orthorhombic AlSbTe (Pmc2₁) by r²SCANh → V/N 35.2 Å³/atom
monoclinic CaFe₂O₂S₂ (C2/c) by r²SCAN → V/N 19.2 Å³/atom
orthorhombic HgAs (Cmce), spin-paired calculation by GGA-PBE → V/N 32.0 Å³/atom
triclinic Na₂(NO₂)(NO₃) (P1) by r²SCAN → V/N 13.3 Å³/atom
tetragonal CsCoCl₄ (P4/mmm) by r²SCAN+U+rVV10 → V/N 28.1 Å³/atom
orthorhombic Pt₃Sb₂ (Ibam) by r²SCAN+D4 → V/N 19.1 Å³/atom
cubic Na₄Al₃Ti₃O₁₂Cl (P-43n) by r²SCAN → V/N 16.9 Å³/atom
K2Mn2ReO6 (C2/m) by r²SCAN → V/N 13.8 Å³/atom
orthorhombic CoNbTe₂ (Pmna) by r²SCAN → V/N 23.8 Å³/atom; vs measured: CoNbTe2 (Cmce): volume = 22.05 Å³/atom (diffraction)
monoclinic (C₂N₂SCl₂)(Cl₂) (P2₁/m) by r²SCAN+D4 → V/N 22.0 Å³/atom
tetragonal Tl₂Cd₂Te₃ (I-4m2) by r²SCAN → V/N 35.1 Å³/atom
tetragonal ZrPdAuSi₂ (I-4m2) by GGA-PBE → V/N 16.7 Å³/atom